Calculated properties

| Compound | Symmetry | System | measured | Functional | Remark | Result |
|---|---|---|---|---|---|---|
| SnNi₃ | I4/mmm | - | - | hybrid DFT (HSE06) | without LO-TO splitting | highest-frequency Γ mode without LO–TO splitting 261 1/cm |
| Al₂GaP₂As | I4̄m2 | +1.5% uniaxial strain parallel to [110] | - | DFT (PBEsol) | - | lowest zone-centre optic mode frequency (negative when imaginary) 90.64 1/cm; direction-averaged lattice contribution to the thermal conductivity at 300 K 36.86 W/(m·K); phonon thermal conductivity κ_ph in the plane normal to c at 300 K 41.51 W/(m·K); isotropic average of the lattice thermal conductivity tensor at 300 K in the absence of isotopic disorder 37.59 W/(m·K) |
| Ba3Mg3Pd3Zn2Cd | Cm | - | - | MACE-MPA-0 (machine-learned potential) | - | Hill-averaged shear modulus G_H 14.62 GPa; VRH Young's modulus 37.88 GPa; highest Γ-point phonon frequency of the simulation cell 256.9 1/cm; energy relative to the composition-weighted average of BaMgPdZn and BaMgPdCd in their R3m forms 1.332 meV/atom; Poisson's ratio from the Hill-averaged bulk and shear moduli 0.296; v_L (polycrystal) 3.115 km/s |
| CaHfN2 | P4/nmm | - | - | DFT (r2SCAN) | - | average high-frequency dielectric constant 5.997; direction-averaged n(0) 2.449; lowest zone-centre optic mode frequency (negative when imaginary) 10.37 1/cm |
| ScNaTe2 | R3m | - | - | DFT (r2SCAN) | - | atomic volume 32.2 Å³/atom |
| GaCd₃Sr | I4mm | - | - | DFT (r2SCAN) | - | lowest zone-centre optic mode frequency (negative when imaginary) 52.72 1/cm |
| Al₂GaPAs₂ | I4̄m2 | biaxial ε_∥ = +3.6%, (001) plane | - | DFT (PBEsol) | - | calculated min. direct gap 0.881 eV |
| SnTiMg₂ | P4/mmm | - | - | DFT (r2SCAN) | - | calculated energy gap 0.00 eV |
| MgO | R3m | - | MgO (Fm-3m): volume 9.34 Å³/atom (diffraction) | DFT (PBEsol) | - | atomic volume 11.9 Å³/atom |
| NbTiCN | P4/mmm | - | - | DFT (r2SCAN) | - | ρ 6.617 g/cm^3; average nearest-neighbor distance ⟨d_NN⟩ 2.175 angstrom; a-axis lattice constant 3.102 angstrom; unit-cell parameter c 4.350 angstrom; average distance from the Ti site to its 6 nearest neighbors 2.187 angstrom |
| Ir₃Co₂Ti₃ | P6̄2m | -3.6% uniaxial strain parallel to [0001] | - | DFT (r2SCAN) | - | ⟨ε_⊥⟩ 0.948 % |
| PbSnBe₂P₄ | I4̄ | - | - | DFT (PBEsol) | - | atomic volume 20.0 Å³/atom |
| Cr₇Nb | I4/mmm | - | - | HSE03 | - | calculated energy gap 0.00 eV |
| OsThH₆ | R3̄m | - | - | DFT (PBEsol) | - | atomic volume 8.3 Å³/atom |
| ordered Ga₀.₅Al₀.₅Sb | R3m | (0001) plane strained biaxially by +2.4%, remaining dimensions unchanged | - | hybrid DFT (HSE06) | - | calculated energy gap 0.51 eV |
| AuAgPt₂Zr₈ | I4/mmm | - | - | EAM (force field) | - | Hill-averaged shear modulus G_H 23.60 GPa; VRH Young's modulus 66.43 GPa; highest Γ-point phonon frequency of the simulation cell 181.7 1/cm; energy relative to the composition-weighted average of Zr₄PtAg and Zr₄PtAu in their P4/mmm forms -1.897 meV/atom; Poisson's ratio from the Hill-averaged bulk and shear moduli 0.407; v_L (polycrystal) 4.047 km/s |
| InPtRhMn | F4̄3m | - | - | AM05 | - | total magnetic moment per atom 1.14 μ_B/atom |
| ZnIn3BiTe4 | P1 | - | - | HSEsol | - | calculated min. direct gap 1.109 eV |
| AlAsO4 | P21 | - | - | HISS+SOC | - | calculated energy gap 7.55 eV |
| TiTa₂Mg | P4/mmm | - | - | r2SCAN-L | - | DOS within ~0.2 eV of E_F 1.067 states/eV per atom; Fermi-surface average of v_F 2.586 10⁵ m/s |
| L12 GaFe₃ | - | - | GaFe3 (Fm-3m): ordered moment 2.5 μB (for Fe) | DFT (r2SCAN) | - | DOS within ~0.2 eV of E_F 0.388 states/eV per atom; Fermi-surface average of v_F 3.610 10⁵ m/s; spin polarization ratio near the Fermi energy -42.90 %; max. atomic spin moment m_s 2.586 μB |
| PdRuTi₄ | P4/mmm | biaxial ε_∥ = -1%, (001) plane | - | hybrid DFT (HSE06) | without LO-TO splitting | highest-frequency Γ mode without LO–TO splitting 354 1/cm |
| CuZnLaCa | P3m1 | - | - | optPBE-vdW | - | DOS within ~0.2 eV of E_F 0.981 states/eV per atom |
| Cu₄CaBaSi₄N₂ | Cmmm | - | - | hybrid DFT (HSE06) | - | calculated energy gap 0.00 eV |
| Al₃CuNbTa | R3m | - | - | vdW-DF3-opt2 | - | atomic volume 14.9 Å³/atom |
| HgCaCl₂ | R3̄m | +1.12% [0001]/[112̄0] shear strain | - | hybrid DFT (HSE06) | - | calculated min. direct gap 3.933 eV |
| NbNi3 | Pmmn | -0.8% biaxial strain in the (010) plane | unstrained NbNi3 (Pmmn): volume 12.44 Å³/atom (diffraction) | r2SCAN+SOC | - | atomic volume 11.9 Å³/atom |
| CdZnGeSe4 | I-4 | - | - | DFT (PBEsol) | - | elastic tensor component C33 45.25 GPa; elastic tensor component C44 19.90 GPa; Poisson's ratio from the Hill-averaged bulk and shear moduli 0.294; v_L (polycrystal) 3.421 km/s; polycrystalline shear wave velocity 1.849 km/s; Debye temperature derived from elastic moduli 210.9 K |
| MnGa | Pm-3m | - | - | HISS | doubtful; without LO-TO splitting | highest-frequency Γ mode without LO–TO splitting 174 1/cm |
| ZnNi₂Pd | P4/mmm | - | - | hybrid DFT (HSE06) | - | E_form -0.34 eV per atom |
| rutile-type ZrO₂ | P4₂/mnm | - | ZrO2 (monoclinic, P21/c): highest zone-centre phonon 753 cm⁻¹ (powder, Raman spectroscopy) | MACE-MPA-0 (machine-learned potential) | without LO-TO splitting | highest-frequency Γ mode without LO–TO splitting 721 1/cm |
| ScFrSe₂ | R3̄m | - | - | hybrid DFT (HSE06) | - | E_form -1.72 eV per atom |